LiSn (P2/m): theory against experiment

Volume
- calculated, SevenNet-l3i5 (machine-learned potential): 20.85 Å³/atom
- calculated, r2SCAN+rVV10: 20.27 Å³/atom
- calculated, DFT-PBEsol: 19.94 Å³/atom
- calculated, DFT-r2SCAN: 20.57 Å³/atom
- calculated, DFT-PBE: 20.8 Å³/atom
- calculated, PBEsol+D3(BJ): 18.76 Å³/atom
- calculated, PET-MAD-S 1.6 (machine-learned potential): 20.61 Å³/atom
- expt.: 20.53 Å³/atom (diffraction)

Band gap
- calculated, OFR2: 0.00 eV
- calculated, DFT-PBE: 0.00 eV
- calculated, DFT-HSE06: 0.00 eV
- calculated, PBEsol+D3(BJ): 0.00 eV
- calculated, r2SCAN+rVV10: 0.00 eV
- calculated, DFT-PBEsol: 0.00 eV
- calculated, DFT-r2SCAN: 0.00 eV
- calculated, DFT (LDA): 0.00 eV
- calculated, rev-vdW-DF2: 0.00 eV
- calculated, HISS: 0.00 eV
- expt.: 0 eV (metallic, no gap)

Resistivity at 300 K
- calculated, DFT-r2SCAN: 15.12 μΩ cm
- expt.: 30.1 μΩ cm (323 K, electrical conductivity)